Formula  Symmetry  System  Theory  Remark  Result  lab value
NaV4Fe3O12  R-3, no. 148  -  r2SCAN  -  net magnetization 0.8 μB per atom  -
Ta4Ni2C  Fd-3m, no. 227  -  PBE  -  net magnetization 0.0 μB per atom  -
HfNbCSi  R3m, no. 160  -  vdW-DF-cx  -  theoretical bandgap energy 0.0 eV  -
Zr3CN2  P-3m1, no. 164  ε_biax = +1.5% in the (11-20) plane  rev-vdW-DF2  -  density of states N(E) averaged over approximately E_F ± 0.2 eV 0.317 states/eV per atom  -
ordered Mg0.75Zn0.25Se  Pm-3m, no. 221  -  PBE  -  average volume per atom 21 Å3/atom  -
wurtzite ZnS  P63mc  started as wurtzite  PET-MAD-S 1.6 (machine-learned potential)  -  average volume per atom 20 Å3/atom  volume = 19.81 Å³/atom (diffraction)
AgAlTe2  R3m, no. 160  -  r2SCAN  -  density of states N(E) averaged over approximately E_F ± 0.2 eV 0.350 states/eV per atom; mean Fermi speed 6.499 10⁵ m/s  -
ordered PbZr0.5Ti0.5O3  Pmm2, no. 25  -  r2SCAN  doubtful: it includes the strain energy of another functional's geometry  heat of formation -2.7 eV/atom  -
ordered Ba0.5Sr0.5CaSn  Pmn21, no. 31  -  HSE06@PBE  doubtful: the step to a band edge, which was taken from another method's bands, may not hold here  theoretical lowest direct bandgap 0.567 eV  -
FeCoPtNi  Pmm2  -  PBEsol  doubtful  density of states N(E) averaged over approximately E_F ± 0.2 eV 1.023 states/eV per atom; mean Fermi speed 2.774 10⁵ m/s; spin polarisation in the vicinity of the Fermi level -60.31 %  -
CaCdAl  P-62m  -  MACE-MPA-0 (machine-learned potential)  -  incompressibility 40 GPa  -
MnP-type FeP  Pnma  -  PBEsol  -  a 5.104 Å; unit-cell parameter b 3.008 Å; cell length c 5.716 Å; density 6.572 g/cm³; average nearest-neighbor distance 2.208 Å  a = 5.197, b = 3.099, c = 5.794 Å (orthorhombic MnP-type, 300 K, Pnma setting, diffraction, on the paper's own axes), density = 6.07 g/cm³ (MnP type, 298 K)
Pb3CdSSe3  R3m, no. 160  -  PBE  doubtful: it includes the strain energy of another functional's geometry  heat of formation -0.5 eV/atom  -
AlGa2Sb3  I-4m2, no. 119  -  PBE  -  theoretical lowest direct bandgap 0.417 eV  -
Zr3Sn  Fm-3m, no. 225  -  r2SCAN  -  average volume per atom 22 Å3/atom  Zr3Sn (Pm-3n): volume = 22.31 Å³/atom (diffraction)
half-Heusler LaPtBi  F-43m, no. 216  -  PBE  -  average volume per atom 28 Å3/atom  -
zinc-blende AlP  F-43m  +2.4% biaxial strain in the (110) plane  PBE+D3(BJ)  -  strain energy 12.89 meV per atom; mean in-plane stress (negative in compression) 4.175 GPa  -
Ni2Ag3Cu2Ga  Pmmm, no. 47  at 9 GPa  WC  -  DOS at the Fermi level 0.282 states/eV per atom  -
CdSnO2  P4mm, no. 99  lattice parameters set to MgSnO2 values  PBE+D3(BJ)  -  average nearest-neighbor distance 2.195 Å; average distance from the Cd site to its 4 nearest neighbors 2.244 Å  -
MgSnO2  Amm2  -  PBE+D3(BJ)  -  hole effective mass m_h* harmonically averaged over directions 0.619 m_0  -
PbVCSn  P3m1, no. 156  -  LDA  -  theoretical bandgap energy 0.0 eV  -
CsPbBr2I  Amm2  -  r2SCAN  -  average volume per atom 45 Å3/atom  -
SrPbTi2O6  Fm-3m, no. 225  -  SevenNet-0 (machine-learned potential)  -  incompressibility 166 GPa  -
Co3NiSi8  Cmmm, no. 65  ε_biax = +0.5% in the (001) plane  PET-MAD-S 1.6 (machine-learned potential)  -  average volume per atom 13 Å3/atom  -
CsBiSeTe  Pmm2, no. 25  -  PBE  -  density 4.404 g/cm³; average nearest-neighbor distance 3.074 Å; a 4.825 Å; unit-cell parameter b 4.868 Å; cell length c 8.806 Å; average distance from the Bi site to its 4 nearest neighbors 2.955 Å  -
delta-TaN  Fm-3m, no. 225  -  PBEsol  -  average volume per atom 10 Å3/atom  TaN (P6/mmm): volume = 11.28 Å³/atom (diffraction)
Bi4O4SeTe  C2/m  -1.5% uniaxial strain along [001]  PBE  -  maximum first-shell bond length around oxygen 2.365 Å; average strain perpendicular to the loading direction 0.484 %  -
CoNiCu2  P3m1, no. 156  -2.4% (0001) biaxial strain, out-of-plane dimension fixed  PBEsol  -  average nearest-neighbor distance 2.412 Å; shortest bond length from Cu to its first coordination sphere 2.421 Å; maximum first-shell bond length around copper 2.522 Å  -
ordered In0.5Ga0.5Te  P4/mmm, no. 123  -  r2SCAN  -  density of states N(E) averaged over approximately E_F ± 0.2 eV 0.430 states/eV per atom; mean Fermi speed 7.888 10⁵ m/s  -
Ge3Si3N8  P-6  -1.2% biaxial strain in the (0001) plane  PBEsol  -  ε_⊥ (normal to the (0001) plane) 0.548 %  -
V3PbC  Pm-3m  -  PBE  -  average volume per atom 14 Å3/atom  -
ordered Ge0.5Si2.5N4  Pm, no. 6  uniaxial strain ε = +2% along [100]  GFN1-xTB (tight binding)  -  hole effective mass m_h* harmonically averaged over directions 1.857 m_0; strain energy 2.901 meV per atom; applied uniaxial stress (σ > 0 for tension) 4.088 GPa  -